First-principles data

Ga2SeS (P3m1), +0.5% uniaxial strain along [1-100] by r2SCANh => theoretical band gap 2.22 eV
xenotime-type ScPO$_4$ by DD-RSH-CAM => theoretical band gap 8.86 eV; vs experiment: optical gap 7.5 eV (powder, exciton peak in VUV luminescence excitation spectrum)
CdHgSeTe (R3m) by HSE12 => theoretical band gap 0.44 eV
Pb$_3$Sn$_2$S$_3$Se$_2$ (No. 160) by HSE06 => theoretical band gap 0.34 eV
Bi$_2$S$_2$Te (No. 139) by HSE06 => theoretical band gap 0.00 eV
GeTe (Cmcm) by HSE06 => theoretical band gap 0.00 eV; vs experiment: GeTe (R3m): optical gap 0.5 eV
TaTiW (No. 74), cell parameters taken from ZrTiW by PBEsol+DMFT => theoretical band gap 0.00 eV
CoO (No. 36) by HSE12s (remark: doubtful: it relaxed to a cell whose proportions differ from the given one's by over 8%) => theoretical band gap 2.79 eV
Zn$_2$HgSe$_2$Te (No. 8), applied [100]–[010] shear of +1.5% by HSE06 => theoretical band gap 0.29 eV
LaMnFeGe$_2$ (No. 119), cell parameters taken from LaMnFeSi$_2$ by HSE03 => theoretical band gap 0.00 eV
ZnHg3S4 (Amm2) by HSE06 => theoretical band gap 0.89 eV
Rb$_2$CsKAg$_4$Se$_4$ (No. 12), cell parameters taken from Rb$_2$CsKAg$_4$Te$_4$ by DSH => theoretical band gap 1.48 eV
hcp Ag by HSE12 => theoretical band gap 0.00 eV; vs experiment: Ag (Fm-3m): band gap 0 eV (a metal, no gap)
MgZrRhAl (No. 216) by vdW-DF-cx => theoretical band gap 0.60 eV
ScAu$_4$In (No. 65), cell parameters taken from YAu$_4$In by HSE06 => theoretical band gap 0.00 eV
ScGaAl$_2$N$_4$ (No. 156), P = 3 GPa by HSE06 => theoretical band gap 4.08 eV